Formula, Space group, Case, measured, Functional, Remark, Mean atomic volume [Å^3/atom]
NbNiSi, F-43m, -0.75% biaxial strain in the (111) plane, -, GGA-PBE, -, 15
As2 Ge1 Te4, I-4m2, at 2 GPa, -, MACE-MPA-0 (machine-learned potential), -, 27
GeBiSbTe4, R3m, -, -, rev-vdW-DF2, -, 32
Sr2InSbN4, C2/m, +1.5% biaxial strain in the (001) plane, -, GGA-PBE, -, 15
α-cesium tin iodide, Pm-3m, -, "CsSnI3 (Pnma): volume 43.59 Å³/atom (300 K, diffraction)", PET-MAD-S 1.6+D3(BJ) (machine-learned potential), -, 47
Mg6 S5 Se1, P3m1, -, -, MACE-MPA-0 (machine-learned potential), -, 24
O10 P1 Ta1 V2, Pm, -, -, CHGNet 0.3.0 (machine-learned potential), doubtful: it relaxed to a cell whose proportions differ from the given one's by over 8%, 13
In4P2AsSb, R3m, -0.8% biaxial strain in the (0001) plane, -, LAK, -, 30
Ge1 Ni4 O8 Ti1, F-43m, (111) in-plane biaxial strain of +2.25%, -, rigid-ion Morse (force field), -, 11
C1 N3 Ti4, Cmmm, uniaxial [001] strain of +3.6%, -, GGA-PBE, -, 10
Cu3SbTe4, Pm-3m, -, -, PET-OMat-S (machine-learned potential), -, 24
γ-Zn3P2O8, -, -, Zn3P2O8 (C2/c): volume 12.80 Å³/atom (diffraction), PET-OMAD-S (machine-learned potential), -, 12
C2 N2 Nb1 Ta1 W2, Pmm2, -, -, GGA-PBEsol, -, 10
HfZrO4, R-3m, at 4.5 GPa, -, SCAN, -, 11
γ-TiCu, P4/nmm, at 3 GPa, TiCu (P4/nmm) at ambient pressure: volume 14.22 Å³/atom (diffraction), EAM (force field), -, 14
C2 Hf1 N3 Ta4, R3m, at 8 GPa, -, SCAN, -, 11
Al3 In1 O6, R-3, "R-3 ordering, 12% unlike pairs", -, GGA-PBE, -, 10
Mn2 S1 Se1, C2/m, uniaxial [001] strain of +0.8%, -, GGA-PBEsol, -, 17
Ag2 Cu2 In3 Sn1, Pmm2, -, -, PET-OMat-S (machine-learned potential), -, 20
cubic Laves phase CaPd2, -, at 3 GPa, -, r²SCAN, -, 18
Ge1 Sn1, P3m1, (0001) in-plane biaxial strain of +2.4%, -, GFN1-xTB (tight binding), -, 29
β-quartz germanium dioxide, -, -, GeO2 (P42/mnm): volume 9.22 Å³/atom (diffraction), PET-OMat-S (machine-learned potential), -, 17
lead zirconate (PbZrO3), Pnma, -, "PbZrO3 (Pbam): volume 14.25 Å³/atom (300 K, diffraction)", GGA-PBEsol, -, 14
Ge1 Se2 Sn1, R-3m, (0001) in-plane biaxial strain of -0.5%, -, r²SCAN, -, 25
As1 Cd1 Mg2 P1, P3m1, (0001) in-plane biaxial strain of -1.2%, -, SevenNet-l3i5 (machine-learned potential), -, 21
C1 N1 Nb2, Imm2, -, -, GGA-PBE, -, 11
O8 Ti2 V1 W1, Cmmm, -, -, WC, not the ground state, 11
elpasolite cesium silver bismuth bromide, -, uniaxial [111] strain of -2.25%, -, PET-MAD-S 1.6 (machine-learned potential), -, 36
Al1 As1 Ga1 Sb1, R3m, -, -, DFT-LDA, -, 25
C3 Ge2, R3m, at 6 GPa, -, rVV10, -, 11
O6 Si2 Ti1, C2, (100) in-plane biaxial strain of +1%, -, GGA-PBEsol, -, 15
wurtzite SiGe, P6_3mc, -, -, PET-OMAD-S (machine-learned potential), -, 21